Computed values

Q: What does SevenNet-l3i5 (machine-learned potential) give for HInO2 [Pmn21]?
A: The volume is 10.4 Å^3/atom.
As measured, it has a volume of 9.80 Å³/atom (diffraction).

Task: estimate the PET-OMat-S (machine-learned potential) result for GaAl6As5Sb2 [R3m, No. 160].
Answer: C44 31.35 GPa, Voigt-Reuss-Hill Poisson ratio ν_VRH 0.251, Vickers hardness (empirical model) 5.293 GPa, polycrystalline longitudinal sound velocity 5.156 km/s, isotropic aggregate VS 2.973 km/s and Debye temperature from elastic constants 334.3 K

Task: estimate the PET-OMAD-S (machine-learned potential) result for CuPt-ordered InAlP2 [R3m, No. 160].
Answer: volume 22.8 Å^3/atom

Task: estimate the DFT-PBEsol result for rock-salt KCl [Fm-3m] (-3.6% biaxial strain in the (001) plane).
Answer: strain energy per atom 13.18 meV atom⁻¹ and mean in-plane stress (negative in compression) -2.192 GPa